Measurements on Tl4CdI6 (P4/mnc) find a band gap of 2.8 eV (direct). Tl₄CdI₆ (space group P4/mnc) was studied in HSE, where its calculated minimum vertical gap between the valence and conduction bands equals 2.91 eV.
Measurements on MgSiP2 (I-42d) find a = 5.72, c = 10.11 Å. Within GGA-PBE, chalcopyrite MgSiP2 (space group I-42d) is found to have a unit-cell edge length a of 5.752 Å and a lattice parameter c of 10.248 Å.